Computed values

Formula & Symmetry & Case & Functional & Remark & Result & experiment \\
\hline
monoclinic Sn4Cu9Ag3 & Pm & uniaxial [001] strain of +4.5%, laterally clamped & PBE & doubtful & density of states within about 0.4 eV of the Fermi level 0.282 states/eV per atom; energy relative to the unstrained cell 10.12 meV/atom & - \\
rhombohedral NbLiO3 & R3m & - & PBE & - & density 3.871 g/cm³; mean distance to the nearest neighbour 1.899 Å; lattice constant a 5.554 Å; lattice constant c 7.121 Å; mean distance from the Li site to its 12 nearest neighbours 2.767 Å & NbLiO3 (trigonal 3m, R3c): density 4.64 g/cm³ (single crystal) \\
trigonal ZnMgPI & P3m1 & +1.6% (0001) biaxial strain & PBE & - & volume 30 Å³/atom & - \\
triclinic Pt2AlAuF12 & P-1 & - & PBEsol & doubtful & mean electron effective mass 3.16 m_e & - \\
SnS2 & - & sheet, +1.5% in-plane biaxial strain & HSE06@PBE & - & ionization energy 7.5 eV & - \\
elpasolite K2LiScF6 & Fm-3m & at 6 GPa & PBE & - & bulk modulus 73 GPa & - \\
rhombohedral GaIn2ScO6 & R3 & uniaxially strained by -2.4% along [11-20] & LDA & - & energy relative to the unstrained cell 4.445 meV/atom; uniaxial stress, positive in tension -4.925 GPa & - \\
Ga2CS & P3m1 & +1.2% biaxial strain in the (10-10) plane & PET-MAD-S 1.6 (machine-learned potential) & - & lowest optical phonon at the zone centre (negative if imaginary) 108.3 cm⁻¹ & - \\
monoclinic Ni2ZrCoSi4 & Pm & - & r2SCAN & - & density of states within about 0.2 eV of the Fermi level 0.420 states/eV per atom & - \\
ZrSeTe & R3m & - & LDA (VWN) & doubtful & density of states within about 0.2 eV of the Fermi level 0.330 states/eV per atom & - \\
tetragonal ordered CdSe0.5S0.5 & P-4m2 & - & CHGNet 0.3.0+D3(BJ) (machine-learned potential) & - & lowest optical phonon at the zone centre (negative if imaginary) 48.54 cm⁻¹ & - \\
rhombohedral Ta3Hf2C5 & R-3m & +2% (0001) biaxial strain, out-of-plane dimension fixed & SevenNet-l3i5 (machine-learned potential) & - & energy relative to the unstrained cell 18.68 meV/atom; mean in-plane stress, positive in tension 12.26 GPa & - \\
rhombohedral TiMg2GeO6 & R3 & uniaxially strained by -0.8% along [0001] & MACE-MPA-0 (machine-learned potential) & - & volume 10 Å³/atom & - \\
trigonal ZnMnCaF6 & P-31c & - & PBE+U & - & volume 14 Å³/atom & - \\
wurtzite MgTe & - & initialized in the wurtzite phase & PET-OMat-S+D3(BJ) (machine-learned potential) & - & volume 33 Å³/atom & volume 32.42 Å³/atom (diffraction) \\
Cd2AsCl & P3m1 & - & PBE & - & lattice constant a 4.508 Å; lattice constant c 7.050 Å; density 4.486 g/cm³; mean distance to the nearest neighbour 2.649 Å; shortest distance from Cd to its first shell of neighbours 2.571 Å; longest distance from Cd to its first shell of neighbours 2.839 Å & - \\